Calculated properties

- Ba2V3O9 in P21: r2SCAN+U largest altermagnetic band splitting 0.01 eV, avg. altermagnetic splitting ΔE_avg 0.003 eV, E(lowest non-altermagnetic order) − E(lowest altermagnetic order) 0.0 meV per magnetic atom
- RbCuMnSe2 in I-4m2: r²SCAN maximum on-site magnetic moment 4.10 μB, saturation magnetization 0.00 T, energy change from FM to the most stable non-FM ordering -123 meV per magnetic atom
- KBaNbO4 in P-1: r²SCAN formation energy -2.87 eV/atom
- HgB2O3F in R-3: r2SCAN+rVV10 net magnetic moment μ 0.00 μ_B/atom
- LiHg in Fm-3m: r²SCAN crystallographic density Dx 8.36 g cm⁻³, crystal binding energy relative to isolated atoms 1.22 eV/atom, DOS at EF 0.30 per eV per atom
- Li2EuGeS4 in I-42m: PBE calculated direct band gap 0.18 eV
- Rb2O (dirubidium oxide) in Pnma: r²SCAN volume 23.8 A^3/atom; vs experiment: Rb2O (Fm-3m): volume = 25.52 Å³/atom (diffraction)
- Fe3O4 (ferrosoferric oxide) in I41/amd, transition: Curie: r2SCAN+U fit to orders, Monte Carlo Curie temperature from energy mapping 313 K; vs experiment: Fe3O4 (magnetite, spinel, Fd-3m): Curie temperature = 860 K
- BiThO2F3 in P21/m: r²SCAN volume 16.1 A^3/atom
- KCrVO6 in P-1: PBEsol volume 14.3 A^3/atom
- C8P4S3 in Cm: r2SCAN+rVV10 formation energy -0.05 eV/atom
- K2BaBr4 in I-42d: HSEsol net magnetic moment μ 0.00 μ_B/atom
- Sr2CoO4 in C2/m, pH: 7: a Pourbaix diagram (r2SCAN+U, with tabulated energies of ions and oxides) Pourbaix decomposition energy at pH 7 and 1.23 V 0.52 eV/atom, fraction of atoms, not counting oxygen and hydrogen, that pass into solution or the gas phase at pH 7 and a potential of 1.23 V 67 %, volume ratio of oxygen-containing solid products to the parent phase at pH 7 and 1.23 V 0.3
- Gd2MgGe2 in P4/mbm: r²SCAN formation energy -0.83 eV/atom
- TiV2H4 in I4/mmm: r²SCAN net magnetic moment μ 0.00 μ_B/atom
- ThZnAsN in P4/nmm: HSE06 calculated E_gap 1.00 eV
- CsK2YCl6 in Fm-3m: HSE06 calculated E_gap 5.59 eV
- RbRuBrF5 in P21/m: r2SCAN+rVV10 crystallographic density Dx 4.08 g cm⁻³, crystal binding energy relative to isolated atoms 3.79 eV/atom
- CaThTa2O8 in P2: r²SCAN net magnetic moment μ 0.00 μ_B/atom
- high-temperature hexagonal barium monoaluminate: r2SCAN+U, at the excited state's structure energy separation from the Eu²⁺ 5d level up to the CBM 0.45 eV
- KCr2F7 in Imma: r2SCAN+U crystallographic density Dx 3.09 g cm⁻³, formation energy ΔEcp relative to the most competing phases 62 meV per atom
- GdW2BeB5 in P63/mmc: r²SCAN crystallographic density Dx 10.99 g cm⁻³, formation energy ΔEcp relative to the most competing phases 144 meV per atom, crystal binding energy relative to isolated atoms 6.46 eV/atom, DOS at EF 0.24 per eV per atom
- Ca3PbSe4 in P4/mmm: vdW-DF-cx volume 26.5 A^3/atom
- NaLaO2 in R-3m: r²SCAN crystallographic density Dx 4.00 g cm⁻³, crystal binding energy relative to isolated atoms 5.38 eV/atom
- NaMnO2 (sodium manganese dioxide) in Cmc21: PBEsol crystallographic density Dx 4.23 g cm⁻³; vs experiment: NaMnO2 (β, Pmmn): density = 4.2 g/cm³
- Y2MgZn3 in R-3m: r²SCAN crystallographic density Dx 5.42 g cm⁻³, crystal binding energy relative to isolated atoms 2.70 eV/atom, DOS at EF 0.604 per eV per atom
- Cs2FeSiO4 in Pc: r2SCAN+U crystallographic density Dx 4.92 g cm⁻³, formation energy ΔEcp relative to the most competing phases 16 meV per atom
- RaCa2Bi2 in Cmc21: r2SCAN+rVV10 net magnetic moment μ 0.00 μ_B/atom
- Na5Mn2BiP2 in Cmcm: r2SCAN+rVV10 maximum on-site magnetic moment 3.69 μB, saturation magnetization 0.00 T, energy change from FM to the most stable non-FM ordering -541 meV per magnetic atom
- GdNi4Sn in F-43m: r²SCAN crystallographic density Dx 9.81 g cm⁻³, formation energy ΔEcp relative to the most competing phases 53 meV per atom, crystal binding energy relative to isolated atoms 4.62 eV/atom, DOS at EF 0.84 per eV per atom
- Sr2SiSe4 in Ama2: HSEsol calculated direct band gap 3.41 eV, crystallographic density Dx 4.42 g cm⁻³, formation energy ΔEcp relative to the most competing phases -27 meV per atom
- CuNiF7 in P-1: PBE net magnetic moment μ 0.00 μ_B/atom